Simulation summary

| compound | space group | system | experiment | theory | remark | result |
|---|---|---|---|---|---|---|
| LaPd₂Al₂ | P4/nmm | - | - | SevenNet-0 (machine-learned potential) | - | volume 20 A^3/atom |
| BiAs₂InSe₂Te₄ | Pm | -1.5% biaxial strain in the (001) plane | - | HSE06 | - | calculated bandgap energy 0.5 eV |
| Ru₂Rh₄Ni₅ | P1̄ | - | - | LDA | doubtful: it includes the strain energy of another functional's geometry | ΔE_f 0.1 eV/atom |
| NiCuAl2 | Imm2 | - | - | PBEsol | - | DOS near E_F (about ±0.2 eV) 0.392 states/eV per atom; average v_F 6.508 10⁵ m/s |
| SnSi₇ | P4̄m2 | - | - | PBEsol | - | calculated bandgap energy 0.2 eV |
| BaCo₂F₆ | P3̄1m | - | - | PBEsol | - | ΔE_f -2.3 eV/atom |
| CaZnSn | P6₃/mmc | - | CaZnSn (P63mc): volume 23.86 Å³/atom (diffraction) | PBEsol | - | volume 24 A^3/atom |
| TiTaNiAl₅ | P2 | - | - | EAM (force field) | doubtful: it relaxed to a cell whose proportions differ from the given one's by over 8% | VRH shear modulus G 27.32 GPa; Hill-averaged Young's modulus 74.77 GPa; ν (Hill average) 0.368; polycrystalline longitudinal sound velocity 4.912 km/s; shear sound speed (polycrystalline) 2.242 km/s; Debye temperature (elastic) 297.7 K |